According to DFT (PBEsol), a neutral vacant As site in GaAlNAs (R3m) (pure-element reservoirs, 28-atom supercell) has a formation energy E_f of -0.60 eV. At the DFT (PBEsol) level, the (10-10) surface of PdTe2 (P-3m1) (17.5 Å film) shows a N(E) within ~0.2 eV of EF of 0.450 states/eV per atom. At the DFT (PBE) level, CoPtSi2 (P2_1) shows a volume of 12.8 Å³/atom. At the DFT (PBEsol) level, the (001) ordered Zr0.5Ti0.5O2 surface (C2/m) (d_slab = 13.0 Å) shows an electron affinity of 3.66 eV. As measured, undoped BP (zinc blende, F-43m) has a band gap of 2.0 eV. According to DFT (LDA), a neutral B antisite on the P site in BP (Imm2) (32-atom supercell at -1.2% (110) epitaxial strain) has a computed largest energy gap near the Fermi level of 0.858 eV and a computed E_gap (HOMO-LUMO) of 0.000 eV. At the DFT (r2SCAN) level, the (010) surface of MgCd2SeTe2 (Cm) (6.7 Å film) shows a surface energy of 0.35 J m⁻². At the SevenNet-0 (machine-learned potential) level, the (100) β-Ga2O3 surface (d_slab = 17.9 Å) shows a surface energy of 0.46 J m⁻². According to PBEsol+D3(BJ), a sheet of In2SeS (remark: doubtful) has an electron affinity of 4.35 eV. According to SevenNet-0 (machine-learned potential), NiCuAl2 (P4/mmm) (remark: doubtful: it relaxed to a cell whose proportions differ from the given one's by over 8%) has a volume of 12.8 Å³/atom. At the WC level, ordered SnPbSe1.5S0.5 (I4/mmm) (remark: doubtful: it includes the strain energy of another functional's geometry) shows an alloy formation enthalpy from the P4/mmm parent compounds SnPbSe2 and SnPbS2 of 4.129 meV/atom. According to DFT (PBEsol), ordered Ge0.6Si0.4 (P1) has a unit-cell parameter a of 3.944 Å, a b-axis lattice constant of 5.579 Å and a lattice constant c of 10.44 Å. At the DFT (PBEsol) level, a F atom occupying an O lattice site in TiO2 (Fd-3m) (sublattice concentration 1/16) shows a unit-cell parameter a of 8.384 Å, a doped-site bond distance d_avg, averaged over the 2 nearest neighbours of 1.934 Å and a lattice volume change on a per-atom basis of 1.443 %. As measured, bulk Sb2S3 (Pnma) has a smallest direct gap of 1.72 eV (single crystal, direct, optical absorption). At the PBE+D3(BJ) level, a 2D sheet of Sb2S3 (R-3m) (3-layer stack) shows a computed minimum direct band gap of 0.378 eV. According to SCAN, SrNbO3 (P4/mbm) (remark: doubtful: it includes the strain energy of another functional's geometry) has a formation energy per atom of -3.16 eV per atom. According to r2SCAN+D3(BJ), a 2D sheet of Bi3SbTe6 (Cm) (1 monolayer) has an average electron effective mass of 0.11 m0. According to r2SCAN+D3(BJ)-ATM, a neutral vacant Zn site (site 1 of 3) in Zn3TeO6 (R3) (pure-element reservoirs, 40-atom supercell) has a formation energy E_f of 6.27 eV. At the DFT (LDA) level, a 2D sheet of TiSn2S4Se2 (Cm) (1 monolayer) shows a computed electronic band gap of 0.15 eV. According to DFT (r2SCAN), the (101) MnSi2 surface (I4/mcm) (d_slab = 3.6 Å) (remark: doubtful) has a N(E) within ~0.2 eV of EF of 0.725 states/eV per atom. According to MACE-MPA-0 (machine-learned potential), the (010) orthorhombic PtSi surface (d_slab = 5.5 Å) has a surface energy of 1.41 J m⁻². As measured, bulk SiO2 (amorphous, fused silica) has a band gap of 9.0 eV (298 K). At the HSE06@PBE level, the (100) alpha-cristobalite SiO2 surface (d_slab = 12.6 Å) shows a computed electronic band gap of 4.39 eV. At the DFT (PBEsol) level, an O atom occupying a N lattice site (next to 6 Ti) in ordered Hf0.4Ti0.6N (I4/mmm) (O doping level: 10%) shows a unit-cell parameter a of 3.074 Å, a lattice constant c of 21.73 Å, a doped-site bond distance d_avg, averaged over the 6 nearest neighbours of 2.163 Å and a lattice volume change on a per-atom basis of 0.169 %. At the DFT (PBE) level, Sn substituting for Sb (site 3 of 4) in Al3AsSb2 (P3m1) (1 in 12) (remark: doubtful: it includes the strain energy of another functional's geometry) shows a substitution energy E_sub of 1.04 eV. According to LDA (VWN), a 2D sheet of CrSiTe3 (R-3) (3-layer stack) has a largest on-site spin moment of 3.107 Bohr magnetons. In experiments on YTiO3 (Pnma), the ordered moment is 0.753 μB (for Ti, 2 K, neutron powder diffraction). According to DFT (PBEsol), YTiO3 (R3c) has a N(E) within ~0.4 eV of EF of 0.428 states/eV per atom and a largest on-site spin moment of 0.795 Bohr magnetons.